DFT results

When B2 nickel monoaluminide is calculated with r²SCAN, the density is 6.06 g/cm³, the energy above competing phases is -57 meV/atom, the cohesive energy is 4.80 eV/atom and the states at Fermi level is 0.39 per eV per atom. As measured, NiAl (Pm-3m) has a density of 5.86 g/cm³.
We ran GGA-PBE on Cs3Tl2Pb [I4/mmm] and found that its formation energy is -0.14 eV/atom.
We ran r²SCAN on LaNi3Si2 [P6/mmm] and found that its density is 6.93 g/cm³, its energy above competing phases is 117 meV/atom, its cohesive energy is 5.13 eV/atom and its states at Fermi level is 0.81 per eV per atom.
When NaPbBiTe3 [Imm2] is calculated with r²SCAN+rVV10, the formation energy is -0.57 eV/atom.
We ran r²SCAN on Mn2RhGe [F-43m] and found that its formation energy is -0.34 eV/atom.
We ran GGA-PBEsol on CoIr2Zn [P-6m2] and found that its net magnetic moment is 0.64 μB/atom.
When RbPbVO4 [P63] is calculated with r²SCAN, the net magnetic moment is 0.00 μB/atom.
When Na2Ag2ZnTe3 [P6_3mc] is calculated with r²SCAN, the formation energy is -0.57 eV/atom.
We ran r²SCAN on orthorhombic cesium lead tribromide and found that its volume is 38.5 Å³/atom. Experiment gives it a volume of 39.83 Å³/atom (diffraction).
We ran r²SCAN on SrCu5Sb3 [Cmcm] and found that its density is 7.20 g/cm³, its energy above competing phases is 63 meV/atom, its cohesive energy is 3.43 eV/atom and its states at Fermi level is 0.33 per eV per atom.
We ran r²SCAN on Cs2C(CN) [I4/mmm] and found that its volume is 30.8 Å³/atom.
We ran r²SCAN on double perovskite Sr2VMoO6 and found that its density is 5.77 g/cm³, its energy above competing phases is -5 meV/atom, its cohesive energy is 5.96 eV/atom and its states at Fermi level is 0.15 per eV per atom.
We ran r²SCAN+rVV10 on Mn3Se2S4 [P3m1] and found that its volume is 19.2 Å³/atom.
When TlZnBr3 [Pm-3m] is calculated with r²SCAN+rVV10, the formation energy is -0.91 eV/atom.
When BaYCuSe3 [Cmcm] is calculated with HSE, the calculated least direct gap is 2.12 eV, the density is 5.61 g/cm³ and the energy above competing phases is -56 meV/atom.
When Ba2LaTaO6 [P2_1] is calculated with HSE, the calculated band gap is 5.51 eV.
We ran r²SCAN with spin-orbit coupling, self-consistent on Ta2Co4RhIr [P4/mmm] and found that its self-consistent anisotropy constant K in r2SCAN is 4.54 MJ/m³ and its self-consistent anisotropy energy per magnetic atom in r2SCAN is 0.735 meV.
When Tl2PbSnS4 [P2_12_12] is calculated with r²SCAN+rVV10, the formation energy is -0.53 eV/atom.
We ran r²SCAN on BaZn4SiP2 [P4/mmm] and found that its volume is 19.6 Å³/atom.
When YNiAs [P-62m] is calculated with r²SCAN, the net magnetic moment is 0.00 μB/atom.
When Rb2NaTlCl6 [Fm-3m] is calculated with r²SCAN+rVV10, the net magnetic moment is 0.00 μB/atom.
We ran r²SCAN+rVV10 on MgGaSbTe [R3m] and found that its volume is 27.5 Å³/atom.
We ran r²SCAN+U on NaSmVO4 [P-42_1m] (remark: 4f moments left out) and found that its largest atomic moment is 0.70 μB, its magnetisation is 0.00 T and its lead of parallel spins over the best other order is -52 meV per magnetic atom.
We ran HSE on Lu2BiO3F3 [Imm2] and found that its volume is 13.5 Å³/atom.
When YMnFeO4 [Imma] is calculated with r²SCAN, the density is 4.99 g/cm³, the energy above competing phases is 132 meV/atom and the cohesive energy is 5.78 eV/atom.
When iron sesquioxide [Pmma] is calculated with r²SCAN+U, the net magnetic moment is 0.00 μB/atom. Experiment gives Fe2O3 (γ (maghemite)) a saturation moment per atom of 0.478 μB (0 K).
We ran r²SCAN+U on Ba2FeGeO6 [R-3m] and found that its net magnetic moment is 0.00 μB/atom.
When Li2V(PO4)F2 [C2] (element: Li) is calculated with r²SCAN, the mean binding energy of the Li is 4.04 eV per atom, the mean voltage for removing all the Li is 4.04 V, the swelling with the Li, against the emptied crystal is 11.2 %, the energy above rivals with all the Li removed is 82 meV per atom and the specific energy as a cathode for Li is 1095 Wh/kg.
When GdBi2O4Br [P4/mmm] is calculated with HSE, the calculated band gap is 2.26 eV.
We ran PBEsol+DMFT at 600 K with a fixed double counting on Nb2CoB2 [P4/mbm] (double counting: fixed, kelvin: 600) and found that its magnetic ions' share of the states at the poorer edge of the gap by DMFT, taken as 0 if there is no gap or a wide band sets it is 0.0 %.
We ran r²SCAN+rVV10 on Pb2TeBr2 [P-3m1] and found that its net magnetic moment is 0.00 μB/atom.
We ran r²SCAN+rVV10 on K3AuSe2 [R-3c] and found that its volume is 34.0 Å³/atom. As measured, it has a volume of 34.49 Å³/atom (diffraction).